Simulation summary

DFT-LDA gives trigonal Cd₆SeSTe₄ (P3, trigonal) an average volume per atom of 30.5 Å3/atom. DFT-LDA predicts that GaAlAs2 (Cm) has an average volume per atom of 22.3 Å3/atom. r2SCAN+D3(BJ) gives tetragonal SnMgO₂ (P4mm, tetragonal) an average volume per atom of 17.2 Å3/atom. DFT (PBEsol) gives hexagonal Cd₂SeS (P6₃mc, hexagonal) an average volume per atom of 26.5 Å3/atom. DFT (PBE) predicts that hexagonal KNbS₂ (P6₃/mmc, hexagonal) has an average volume per atom of 20.4 Å3/atom. When it is measured, the volume is 19.65 Å³/atom (diffraction). DFT (r2SCAN) gives In5Al2P2As5 (R3m) an average volume per atom of 26.0 Å3/atom. rigid-ion Morse (force field) predicts that triclinic TiSi₂GeO₈ (P1̄, triclinic) (under 12 GPa) has an average volume per atom of 8.8 Å3/atom. SevenNet-0 (machine-learned potential) predicts that monoclinic Cu₂PbO₂ (C2/c, monoclinic) ((010)-plane biaxial strain: -2.25%) has an average volume per atom of 15.2 Å3/atom. When unstrained Cu2PbO2 (C2/c) is measured, the volume is 15.08 Å³/atom (diffraction).